First-principles data

(332)-oriented CuZr4Ge surface (#97) | r2SCAN | work function Φ: 3.89 eV
TiAlN2 (#123), neutral vacancy on the nitrogen sublattice | r2SCAN with the RPA's correction | RPA-corrected E_f(V_N): 3.01 eV
(10-14)-oriented calcite-type gallium borate surface | r2SCAN+rVV10 | depth of the conduction band minimum below the vacuum level in semilocal DFT: 3.44 eV | ionization potential (semilocal DFT): 8.50 eV
BaGe3 (#194) | r2SCAN | shear modulus: 19 GPa | modulus of elasticity: 48 GPa
CdBaAsF (#129) | HSE06 with spin-orbit coupling where it matters, averaged at 300 K, over all directions | direction-averaged hole mass from HSE06: 0.56 m_e
Cr8Mg3CaF48 (#2) | r2SCAN+U+rVV10 (remark: the magnetic order is undecided) | net magnetic moment μ: 0.13 μB per atom
defect chalcopyrite cadmium thiogallate | r2SCAN | net magnetic moment μ: 0.00 μB per atom
(102)-oriented Ga4GeAs2Se surface (#121) | r2SCAN+rVV10 | valence band maximum below the vacuum level: 5.18 eV
(210)-oriented orthorhombic copper cadmium germanium sulfide surface | r2SCAN | r2SCAN molecular adsorption energy of CH4: -0.17 eV
(310)-oriented NbHf4N5 surface (#87) | RPBE | RPBE ΔE_ads(*H): -0.55 eV | RPBE ΔE_ads(*S): -1.81 eV | DFT-RPBE ΔΔE_ads(H − S): 1.27 eV
AlCa2F7 (#62) | r2SCAN+rVV10 | net magnetic moment μ: 0.00 μB per atom
CuLaSrS3 (#62) | HSE06 | theoretical E_g^dir: 2.39 eV [lab value: CuLaSrS3 (alloy, Pnma): band gap = 1.86 eV (diffuse reflectance)]
SnGe2O6 (#15), lithium interstitial | a hydrogen-like model (on r2SCAN's band mass) (remark: a hydrogen-like estimate) | donor energy level below the bottom of the conduction band: 0.08 eV | trap depth of the deepest defect level, relative to the nearest band edge: 0.08 eV
NbThN3 (#63) | HSE06 | theoretical E_g^dir: 1.96 eV | theoretical SOC-corrected band gap: 1.97 eV
NaCo2In9 (P6/mmm) | r2SCAN+rVV10 | crystal density: 7.18 g/cc | energy relative to the most stable decomposition products: 12 meV atom⁻¹ | energy of cohesion: 2.97 eV atom⁻¹ | density of states at the Fermi energy: 0.20 per eV per atom
MgB2O4 (P21/c) | the study of doping limits (r2SCAN, against HSE06's band edges) | p-type doping limit above the VBM: 1.35 eV | n-type Fermi-level pinning position below the conduction band edge: 3.00 eV
Zr3Hf2N4 (#12) | r2SCAN | formation energy per atom: -1.74 eV atom⁻¹
θ-aluminum oxide (#12) | r2SCAN | formation energy per atom: -3.29 eV atom⁻¹ [lab value: Al2O3 (phase not stated): formation enthalpy = -1700 kJ/mol, or -3.5 eV/atom (298 K)]
Zn2MgSe3 (#9) | r2SCANh | theoretical E_g^dir: 2.90 eV | crystal density: 4.55 g/cc | energy relative to the most stable decomposition products: 12 meV atom⁻¹
(110)-oriented MoY2O6 surface (#15) | r2SCAN | surface energy γ: 0.90 J/m²
Be2TeSe (#122) | G0W0@r2SCAN | theoretical E_g^QP (G₀W₀): 3.59 eV
Mg2BiO4 (#12) | HSE06 | theoretical E_g^dir: 1.49 eV
Sc3Os2Tl (P4/mmm) | r2SCAN | shear modulus: 60 GPa | modulus of elasticity: 154 GPa
calcite-type indium orthoborate, start: r²SCAN | GW (G0W0@r2SCAN) | theoretical energy band gap: 5.57 eV [lab value: band gap = 5.3 eV (calcite type, powder)]